Simulation summary

formula	symmetry	system	functional	remark	result	experiment
TaMnPt6 intermetallic	P4/mmm	-	rVV10	-	net magnetic moment μ 0.60 μB per atom	-
Ge3Sc2Se3Te3	R3m	+1.2% (0001) biaxial strain	rev-vdW-DF2	-	electronic density of states near the Fermi level (within about 0.4 eV) 0.262 states/eV per atom; strain energy 2.069 meV/atom; average in-plane stress (σ_xx + σ_yy)/2 (tensile > 0) 1.036 GPa	-
barium silver iridium fluoride (BaAg2IrF8)	P2/m	+1.5% (100) biaxial strain	r2SCAN	-	unit-cell parameter a 4.352 angstrom; unit-cell parameter b 7.805 angstrom; unit cell dimension c 5.569 angstrom; theoretical density 6.183 g/cm³; average nearest-neighbor distance ⟨d_NN⟩ 2.164 angstrom; minimum distance from F to its nearest neighbors 1.946 angstrom	-
Sc2ZrNiCu2Ga3	Amm2	-	HISS	-	electronic density of states near the Fermi level (within about 0.4 eV) 0.334 states/eV per atom	-
WCr4Al intermetallic	F-43m	-	r2SCAN	-	unit-cell parameter a 6.720 angstrom; theoretical density 9.165 g/cm³; average nearest-neighbor distance ⟨d_NN⟩ 2.509 angstrom	-
ordered Mg0.75Zn0.25S0.25Te0.75	R3m	-	PBEsol	-	V/N 29.1 Å³/atom	-
CsLiZrF6	P312	+3% biaxial strain in the (0001) plane, other dimensions held	HSE06	-	calculated bandgap energy 9.08 eV	-
Pd3In intermetallic	Fm-3m	cell parameters taken from Pd3Al	r2SCAN	-	average nearest-neighbor distance ⟨d_NN⟩ 2.669 angstrom; average distance from the In site to its 8 nearest neighbors 2.669 angstrom	-
Ti2MoGe6	C222	on the lattice of V2MoGe6	PET-OMAD-S (machine-learned potential)	-	bulk modulus K 171 GPa	-
B7NP6	R3m	-	MACE-MPA-0 (machine-learned potential)	-	isotropic shear modulus μ (Hill approximation) 83.16 GPa; E_VRH 213.7 GPa; stiffness matrix element C11 289.9 GPa; stiffness matrix element C12 129.9 GPa; stiffness matrix element C13 71.65 GPa; stiffness matrix element C33 364.0 GPa	-
scandium copper oxide (Sc3CuO)	P4/mbm	-	r2SCAN	-	unit-cell parameter a 6.050 angstrom; unit cell dimension c 4.420 angstrom; theoretical density 4.402 g/cm³; average nearest-neighbor distance ⟨d_NN⟩ 2.310 angstrom	-
Ti2Co3Al3 intermetallic	P4mm	-	EAM (force field)	-	lowest zone-centre optic mode frequency (negative when imaginary) 136.5 cm⁻¹	-
ordered GaP0.6As0.4	C2	-1% (010) biaxial strain	LDA	-	orientationally averaged effective hole mass (harmonic average) 0.158 m_0	-
ScTiZr6 intermetallic	P-6m2	-	BEEF-vdW	-	formation energy 0.00 eV atom⁻¹	-
MgBi2O6	Cmmm	-	MACE-MPA-0 (machine-learned potential)	without LO-TO splitting	highest phonon wavenumber at q = 0 (without LO–TO splitting) 616 cm⁻¹	-
S4SiY5	I4/m	-	PBEsol	-	electronic density of states near the Fermi level (within about 0.2 eV) 0.367 states/eV per atom	-
Sc3Hf2TaIr6 intermetallic	Cmmm	-	BEEF-vdW	-	formation energy -0.89 eV atom⁻¹	-
strontium indium oxide (Sr6In2O)	Fm-3m	-	PBEsol	-	lowest zone-centre optic mode frequency (negative when imaginary) -37.56 cm⁻¹	-
Ni4Pd3 intermetallic	I4/mmm	cell parameters taken from Ni4Ag3	BEEF-vdW	-	calculated bandgap energy 0.00 eV	-
AgGaGeSe4	I-4	-	vdW-DF-C09	-	formation energy -0.34 eV atom⁻¹	-
LaTaN2O	P21/c	-	MACE-MPA-0 (machine-learned potential)	-	bulk modulus K 188 GPa	-
AgAs2Au2FrK2	C2/m	-	PBEsol	-	conduction-band effective mass 0.18 m_0	-
lanthanum titanium oxide (La4Ti3O12)	R-3	at 12 gigapascals	PBE0	-	calculated bandgap energy 5.34 eV	La4Ti3O12 (R-3) at ambient pressure: band gap 3.95 eV (powder, diffuse reflectance onset)
Fe5Cu2Ni intermetallic	R-3m	-	MACE-MPA-0 (machine-learned potential)	-	formation energy 0.15 eV atom⁻¹	-